First-principles data

Al₄AsGa₂P₅ (Cm) | GFN1-xTB (tight binding) | cell volume per atom 21.8 Å³ per atom
CuNbO₃ (C2/m) | MACE-MPA-0 (machine-learned potential) | cell volume per atom 14.6 Å³ per atom [observed: volume = 13.54 Å³/atom (diffraction)]
Ti2CoRuGe2 (Pmc21) | LDA | cell volume per atom 13.9 Å³ per atom
B₄CaO₇ (Cmcm), +3.6% biaxial strain in the (001) plane | SevenNet-0 (machine-learned potential) | cell volume per atom 8.9 Å³ per atom
Ga₃Ti₂Zn (Cmmm), -0.5% uniaxial strain along [100] | HSE06 | cell volume per atom 15.3 Å³ per atom
C₃Si₂V (Cmc2₁) | PET-OMat-S (machine-learned potential) | cell volume per atom 10.9 Å³ per atom
Pt₂Se₆Te (P-31m) | AM05 | cell volume per atom 21.9 Å³ per atom
C₂HfN₅Nb₆ (Imm2) | PBEsol | cell volume per atom 10.8 Å³ per atom
β-CuCNS (R3m), -1% biaxial strain in the (10-10) plane | HSE06 | cell volume per atom 17.9 Å³ per atom [observed: unstrained CuCNS (Pbca): volume = 16.53 Å³/atom (diffraction)]
NbS₆SnTi (P3m1) | r²SCAN+rVV10 | cell volume per atom 20.6 Å³ per atom
AlTiZn (P6₃/mmc), -1% uniaxial strain along [1-100] | PBEsol | cell volume per atom 15.0 Å³ per atom
AuRhS₂ (P2/c) | vdW-DF3-opt1 | cell volume per atom 18.3 Å³ per atom
CdO₃V (I4/mcm) | PBEsol (remark: doubtful) | cell volume per atom 10.5 Å³ per atom [observed: CdO3V (Pnma): volume = 13.39 Å³/atom (diffraction)]
B₃W₂ (Cmcm) | MACE-MPA-0 (machine-learned potential) | cell volume per atom 9.4 Å³ per atom
GaIr₂Ti (Fm-3m) | TM | cell volume per atom 14.3 Å³ per atom
As₂O₈RuTi (Amm2) | PBEsol | cell volume per atom 12.3 Å³ per atom
AsCd₆Cs₃P₅Rb₃ (P31m), -2.25% uniaxial strain along [1-100] | PET-OMAD-S (machine-learned potential) | cell volume per atom 30.7 Å³ per atom
CuGe₂SeTe₂ (Imm2) | PBEsol (remark: doubtful: it relaxed to a cell whose proportions differ from the given one's by over 8%) | cell volume per atom 23.6 Å³ per atom
Sr₂CN₂H₂ (P-3m1) | HSE06 | cell volume per atom 17.0 Å³ per atom
Fe₁₃Ga₃ (Amm2), at 2.5 GPa | PET-OMat-S (machine-learned potential) | cell volume per atom 11.7 Å³ per atom
Ta2Au2C (R-3m) | MACE-MPA-0 (machine-learned potential) | cell volume per atom 15.6 Å³ per atom
In2Al5P3Sb4 (R3m) | r2SCAN | cell volume per atom 27.0 Å³ per atom
C₆Cl₂N₂S₄ (P2₁/c) | r²SCAN+D4 | cell volume per atom 16.8 Å³ per atom [observed: volume = 16.90 Å³/atom (293 K, diffraction)]
Fe3PtO (Pm-3m), spins parallel | PBEsol | cell volume per atom 11.2 Å³ per atom
MoSe₄Ti (P2/m) | rev-vdW-DF2 | cell volume per atom 20.7 Å³ per atom
NaS₄Sn₂Y (P2/m) | PBEsol | cell volume per atom 22.9 Å³ per atom
As₄BaCaMg₄ (Cmmm) | BEEF-vdW | cell volume per atom 25.2 Å³ per atom
Ag₃Ba₂NiSi₂ (P3m1) | SG4 | cell volume per atom 23.0 Å³ per atom
Mn2HgGa (P4/mmm) | r2SCAN (remark: doubtful) | cell volume per atom 16.9 Å³ per atom
C₁₄H₁₆Sb₂S₆ (P-1), at 4 GPa | r²SCAN+rVV10+SOC | cell volume per atom 10.3 Å³ per atom
FeIn₅Pd₄ (P4/mmm) | SevenNet-l3i5 (machine-learned potential) | cell volume per atom 17.7 Å³ per atom
InGaAl2P2SbAs (Cm), -2% biaxial strain in the (010) plane | PBEsol | cell volume per atom 23.5 Å³ per atom